La<sub>2</sub>SbO [P4/nmm, #129]
functional: r2SCAN
mass density: 6.64 g/cm3
cohesive energy of the solid: 5.64 eV/atom
electronic DOS g(E<sub>F</sub>): 0.53 per eV per atom

MgAu<sub>2</sub> [Cmcm, #63]
functional: r²SCAN+rVV10
Drude plasma frequency for E ∥ a: 7.37 eV
unscreened plasma frequency along b: 6.57 eV
c-axis plasma frequency: 6.94 eV
free-carrier plasma frequency along the direction where it is highest: 7.37 eV

MoN [P63/mmc], (10-11) surface
functional: r2SCAN
workfunction: 4.55 eV
observed: MoN (phase not stated): work function = 5.33 eV (capacitor top electrode material)

Zr<sub>3</sub>Al<sub>2</sub>O [P4/mbm, #127]
functional: r2SCAN
mass density: 5.40 g/cm3
energy above the convex hull of competing phases: 177 meV per atom
cohesive energy of the solid: 5.67 eV/atom
electronic DOS g(E<sub>F</sub>): 0.23 per eV per atom

BaRh<sub>2</sub>Ga<sub>2</sub> [I4/mmm, #139], spin-orbit: if heavy
functional: r2SCAN
ρ(300 K) for 8 nm × 8 nm wire (r2SCAN, SOC-corrected where applicable): 33.3 μΩ cm

Zn3MoN4 [Pmn21], start: r²SCAN, carriers: holes
functional: G₀W₀@r²SCAN
G₀W₀ quasiparticle hole mass in the direction of smallest mass: 1.20 m_e
m<sub>h</sub>* (G0W0, heaviest direction): 1.68 m_e
assured hole density-of-states effective mass (G0W0): 1.40 m_e
G₀W₀ valence-band complexity factor: 0.9
assured p-type complexity factor calculated with G0W0: 0.9

Zn2Al2S5 [C2]
functional: HSE06
formation enthalpy: -1.10 eV/atom

Ga<sub>2</sub>AlN<sub>3</sub> [Cmc2<sub>1</sub>, #36], temperature: 300, grain: 20, mass of: Al, mass: 69.7
functional: Boltzmann equation in r²SCAN, with Al's mass set to 69.7
coherence fraction κ<sub>C</sub>/(κ<sub>P</sub> + κ<sub>C</sub>) at 300 K from r2SCAN BTE calculations with one element's mass modified: 0.16 %
four-phonon scattering fraction for heat-carrying modes at 300 K from the Boltzmann transport equation with r2SCAN and an altered atomic mass for one element: 5.3 %
mean free path above which phonons carry half of the heat at 300 K (Boltzmann transport equation, r²SCAN, altered mass for one element): 390.1 nm
BTE-calculated LTC along the a axis at 300 K using r2SCAN with one element assigned a different mass: 185.97 W/m-K
r2SCAN lattice thermal conductivity κ<sub>lat</sub> in the b direction at 300 K from the Boltzmann transport equation with one element's mass altered: 202.98 W/m-K
κ<sub>ph</sub> ∥ c (300 K, phonon BTE, DFT-r2SCAN, modified mass for one element): 209.84 W/m-K

CaCd<sub>2</sub>O<sub>3</sub> [Immm, #71]
functional: r2SCAN
mass density: 6.55 g/cm3
energy above the convex hull of competing phases: -1 meV per atom
cohesive energy of the solid: 4.04 eV/atom

NaSbTeO<sub>6</sub> [P-31c, #163]
functional: Boltzmann equation in r²SCAN
off-diagonal share of the lattice thermal conductivity at 300 K from r2SCAN Boltzmann transport: 1.83 %
highest-to-lowest directional ratio of lattice thermal conductivity κ<sub>l</sub> at 300 K obtained by solving the BTE with r2SCAN force constants: 9.45
κ<sub>lat</sub> along the lowest-conductivity axis (T = 300 K, BTE, r²SCAN): 1.88 W/m-K
mode-averaged phonon linewidth normalized by frequency at 300 K with the r2SCAN meta-GGA: 1.3 %
lattice thermal conductivity (κ<sub>xx</sub> + κ<sub>yy</sub> + κ<sub>zz</sub>)/3 at 300 K in r2SCAN: 12.46 W/m-K

Li2GeO3 [Cmc21], temperature: 300
functional: Boltzmann equation in PBEsol
average phonon thermal conductivity at 300 K from Boltzmann transport with the PBEsol functional: 11.78 W/m-K
lowest directional κ<sub>L</sub> at 300 K from the PBEsol phonon Boltzmann transport equation: 9.10 W/m-K
ratio of κ<sub>ph</sub> in the most conductive direction to that in the least conductive (300 K, Boltzmann equation, PBEsol): 1.69
average fractional linewidth Γ/ω at T = 300 K from the phonon BTE with PBEsol force constants: 1.60 %
interband tunnelling share of κ<sub>lat</sub> at 300 K (Boltzmann equation, PBEsol functional): 2.91 %

vanadyl molybdate [P4/n, #85]
functional: r²SCAN+U+rVV10
total magnetic moment per atom: 0.00 μB per atom

PNF<sub>2</sub> [Cmc2<sub>1</sub>, #36]
functional: optB86b-vdW
volume: 13.8 A^3/atom
observed: volume = 14.20 Å³/atom (diffraction)

Ti<sub>6</sub>Ga<sub>2</sub>O [Fm-3m, #225]
functional: r2SCAN
G: 60 GPa
tensile modulus: 159 GPa

TaAl<sub>5</sub> [P4/nmm, #129]
functional: rev-vdW-DF2
mass density: 5.43 g/cm3
energy above the convex hull of competing phases: 40 meV per atom
electronic DOS g(E<sub>F</sub>): 0.29 per eV per atom

Pd<sub>3</sub>Se<sub>8</sub> [R-3, #148]
functional: r2SCAN
ρ(300 K) for 8 nm × 8 nm wire (r2SCAN, SOC-corrected where applicable): 123.4 μΩ cm
τ<sub>Drude</sub>(300 K): 6.12 fs
r2SCAN Ziman electron-phonon resistivity at 77 K, SOC-corrected where applicable: 18.32 μΩ cm
Drude plasma frequency calculated with r2SCAN: 2.86 eV
d ln ρ<sub>e</sub>-ph/dT at T = 300 K (r2SCAN, SOC-corrected where applicable): 0.352 % per K
maximum-to-minimum directional resistivity ratio from r2SCAN with any spin-orbit coupling correction: 1.11